Calculated properties

We ran r2SCAN meta-GGA on $\mathrm{Va_{Se}}^{×}$ in Sc$_2$Se$_3$ [Fddd] and found that its vacancy-induced change in total magnetic moment is 0.00 μ_B.
We ran r2SCAN meta-GGA on Ba$_3$MgNb$_2$O$_9$ [P6$_3$/mmc] and found that its mean atomic volume is 14 Å³/atom. In experiments on Ba3MgNb2O9 (P-3m1), the volume is 13.64 Å³/atom (diffraction).
We ran HSE06 hybrid DFT on MgMnF5 [P-1] and found that its computed minimum vertical gap between the valence and conduction bands is 3.99 eV.
We ran r2SCAN meta-GGA on the (01-11) facet of Ir$_2$GaGe$_2$ [P-3m1] and found that its electron work function is 4.6 eV.
We ran r2SCAN meta-GGA on the (11-20) facet of PdBi [P6$_3$/mmc] (slab: large) and found that its H adsorption energy (r2SCAN) is -0.09 eV, its S adsorption energy (r2SCAN) is -0.38 eV and its E$_{ads}$(H) − E$_{ads}$(S) (r2SCAN) is 0.29 eV.
When MoTe [P63/m] is calculated with DFT (PBEsol), the mean atomic volume is 26 Å³/atom.
When Ni$_2$Rh$_{13}$ [P-1] is calculated with r2SCAN meta-GGA, the density is 12.03 g cm⁻³, the E$_{hull}$ (compound itself excluded from the hull) is 24 meV atom⁻¹, the cohesive energy is 5.31 eV atom⁻¹ and the electronic DOS g(E$_F$) is 1.26 per eV per atom.
When 1T-TiTe$_2$ (scheme: MBD-FI, parts: layers) is calculated with the tool for HSE06 with many-body dispersion, the HSE06 exfoliation energy without dispersion correction is 0.0 meV Å⁻².
When In8SnSi7O28 [Cm] is calculated with r2SCANh, the net magnetic moment μ is 0.0 μB/atom.
When NiZnSb [F-43m] is calculated with DFT (PBEsol), the density is 8.14 g cm⁻³, the E$_{hull}$ (compound itself excluded from the hull) is -2 meV atom⁻¹ and the electronic DOS g(E$_F$) is 0.37 per eV per atom.
We ran r2SCAN+rVV10 on the (110) facet of DySe$_2$ [P4/nmm] and found that its surface energy σ is 0.7 J/m^2.
We ran an estimate of Ce³⁺'s light (r2SCAN+U ΔSCF and a learned potential's force constants) on Y(SeO3)F [P21/c] and found that its estimated Stokes shift of the Ce³⁺ emission is 0.35 eV and its predicted full width at half maximum of each of the two Ce³⁺ emission sub-bands at 300 K is 248 meV.